Calculated properties

- half-Heusler MgNiSb in F-43m: PBEsol density of states within about 0.2 eV of the Fermi energy 0.474 states/eV per atom, mean Fermi speed 6.858 10⁵ m/s, Hill-averaged shear modulus GH 48.34 GPa, E_VRH 123.6 GPa, elastic modulus C11 160.5 GPa, elastic modulus C12 59.56 GPa
- CaCu5-type SrCu5 in P6/mmm: LDA density of states within about 0.2 eV of the Fermi energy 0.489 states/eV per atom
- tetragonal Zr₂Ag in I4/mmm: PBEsol density of states within about 0.2 eV of the Fermi energy 0.626 states/eV per atom, mean Fermi speed 4.164 10⁵ m/s, direction-averaged ωp 4.149 eV, bare in-plane plasma frequency ωp,ab 3.970 eV, c-axis Drude plasma frequency 4.486 eV, orientation-averaged ρλ product 14.12 10⁻¹⁶ Ω m²
- Pd in Fm-3m, +2.25% biaxial strain in the (001) plane: PBEsol density ρ 12.05 g/cc, average nearest-neighbor distance ⟨dNN⟩ 2.723 Å, shortest center-to-vertex distance in the Pd coordination polyhedron 2.723 Å, longest center-to-vertex distance in the Pd coordination polyhedron 2.802 Å, ε⊥ (normal to the (001) plane) -3.558 %; vs measured: unstrained Pd (Fm-3m): density = 12.02 g/cm³ (at STP)
- AlBN2 in P3m1: r2SCAN electron band mass 0.49 m0
- Si2As2O in Cmc21: PBE calculated Eg 1.23 eV
- trigonal ordered Sn₀.₂₅Si₀.₇₅ in P3m1, on the lattice of GeSi3: WC (remark: doubtful) density of states within about 0.2 eV of the Fermi energy 0.118 states/eV per atom
- tetragonal LuBi₂O₄I in P4/mmm: PET-OMAD-S (machine-learned potential) elastic modulus C44 24.42 GPa, polycrystalline Poisson's ratio ν (Hill average) 0.235, speed of sound (longitudinal, polycrystalline) 3.591 km s⁻¹, shear sound speed (polycrystalline) 2.115 km s⁻¹, elastic Debye temperature θD 267.0 K
- LiF: PBEsol (remark: doubtful) harmonic mean of the directional hole effective masses 2.291 m0
- marcasite-type RuAs₂: HSE06 calculated lowest direct bandgap 1.417 eV
- gray antimony (Sb), -1% biaxial strain in the (0001) plane: PBEsol (remark: doubtful) direction-averaged ωp 2.300 eV, bare in-plane plasma frequency ωp,ab 2.456 eV, orientation-averaged ρλ product 80.82 10⁻¹⁶ Ω m², ρλ perpendicular to the c-axis 74.02 10⁻¹⁶ Ω m², ρ0λ along c 99.05 10⁻¹⁶ Ω m²
- B2 ScAg in Pm3̄m, at 5 GPa: revPBE atomic volume 19.5 Å³ per atom; vs measured: ScAg (Pm-3m) at ambient pressure: volume = 19.86 Å³/atom (diffraction)
- δ-AuSn, +1.6% biaxial strain in the (11-20) plane, other dimensions held: PBEsol (remark: doubtful) E_strained − E_unstrained 6.979 meV atom⁻¹
- wurtzite ZnS in P6₃mc, +1.5% biaxial strain in the (0001) plane: PBEsol E_strained − E_unstrained 3.617 meV atom⁻¹, mean in-plane normal stress in the tension-positive convention 2.270 GPa
- AlN, +1% uniaxial strain along [11-20]: PBEsol (remark: without LO-TO splitting) ω_max(Γ) 713 cm^-1; vs measured: AlN (F-43m): highest zone-centre phonon = 646 cm⁻¹ (film, infrared spectroscopic ellipsometry)
- fcc Ru: r2SCAN (remark: doubtful) length of lattice vector a 3.790 Å, density ρ 12.33 g/cc, average nearest-neighbor distance ⟨dNN⟩ 2.680 Å; vs measured: Ru (hcp, P63/mmc): density = 12.4 g/cm³ (298 K)
- VNbCN in R3m, on the lattice of TiNbCN: LDA density of states within about 0.2 eV of the Fermi energy 0.440 states/eV per atom, mean Fermi speed 4.479 10⁵ m/s
- cubic ordered Li₂Se₀.₂₅S₀.₇₅ in Pm3̄m: HSE06+D3(BJ) (remark: doubtful: it includes the strain energy of another functional's geometry) formation energy referenced to the Fm3̄m phases of Li₂S and Li₂Se 5.265 meV atom⁻¹
- L12 Pt3Sn in Pm-3m, at 2 GPa: PBEsol length of lattice vector a 3.995 Å, density ρ 18.33 g/cc, average nearest-neighbor distance ⟨dNN⟩ 2.825 Å, shortest center-to-vertex distance in the Sn coordination polyhedron 2.825 Å, longest center-to-vertex distance in the Sn coordination polyhedron 2.825 Å, relative change in volume ΔV/V0 -0.848 %; vs measured: Pt3Sn (L1_2, Pm-3m) at ambient pressure: a = 4.01 Å (298 K)
- rhombohedral Al4C3 in R-3m, +0.75% uniaxial strain along [0001]: PET-OMat-S (machine-learned potential) mean phonon thermal conductivity κph at a temperature of 300 K 22.41 W m⁻¹ K⁻¹, phonon thermal conductivity perpendicular to the c-axis at 300 K 23.57 W m⁻¹ K⁻¹, lattice thermal conductivity parallel to c (300 K) 20.08 W m⁻¹ K⁻¹, average lattice thermal conductivity of the isotopically pure crystal at 300 K 22.45 W m⁻¹ K⁻¹
- trigonal WNb₂ in P3̄m1, on the lattice of WMo2: PBEsol electrical resistivity at 300 K 6.0 uOhm cm
- AlAs, -2% biaxial strain in the (111) plane: PBEsol atomic volume 22.3 Å³ per atom; vs measured: unstrained AlAs (F-43m): volume = 22.67 Å³/atom (diffraction)
- Pb2CdTe3 in P-3m1: r2SCAN harmonic mean of the directional hole effective masses 0.432 m0
- cubic Na3Sb in Fm-3m: HSE06 calculated lowest direct bandgap 1.145 eV; vs measured: Na3Sb (α, P63/mmc): band gap = 1.1 eV
- tetragonal ordered Sc₀.₅Al₀.₅N in P4/nmm: PBEsol atomic volume 9.9 Å³ per atom
- NbMoCN in P3m1: PBEsol density ρ 8.535 g/cc, average nearest-neighbor distance ⟨dNN⟩ 2.179 Å, length of lattice vector a 2.914 Å, lattice parameter c 5.684 Å, average distance from the Mo site to its 6 nearest neighbors 2.162 Å
- cubic Ta in Im3̄m: PET-OMAD-S (machine-learned potential) Hill-averaged shear modulus GH 25.75 GPa, E_VRH 73.68 GPa, elastic modulus C11 205.3 GPa, elastic modulus C12 163.3 GPa, elastic modulus C44 29.54 GPa, maximum phonon frequency at Γ (simulation cell) 167.2 cm^-1; vs measured: shear modulus = 69.2 GPa (bcc, polycrystal, 298 K), Young's modulus = 186 GPa (wire), C11 = 267 GPa (single crystal, 300 K), C12 = 161 GPa (bcc), C44 = 83 GPa (single crystal)
- TiSi2C3 in P3m1, -0.75% biaxial strain in the (0001) plane: PET-OMat-S (machine-learned potential) E_strained − E_unstrained 1.785 meV atom⁻¹, mean in-plane normal stress in the tension-positive convention -3.384 GPa
- cubic Zn₂Pb in Fm3̄m: WC lowest optical phonon frequency at Γ (imaginary shown as negative) 70.30 cm^-1
- B1 HfN, +3% uniaxial strain along [001], other dimensions held: r2SCAN lowest optical phonon frequency at Γ (imaginary shown as negative) 409.9 cm^-1
- TaNbMo2 in P4/mmm: PET-OMAD-S (machine-learned potential) elastic modulus C44 40.97 GPa, polycrystalline Poisson's ratio ν (Hill average) 0.379, speed of sound (longitudinal, polycrystalline) 4.871 km s⁻¹, shear sound speed (polycrystalline) 2.151 km s⁻¹, elastic Debye temperature θD 285.1 K
- zinc-blende GaP in F-43m, at 4 GPa: LDA atomic volume 19.3 Å³ per atom; vs measured: GaP (F-43m) at ambient pressure: volume = 20.24 Å³/atom (diffraction)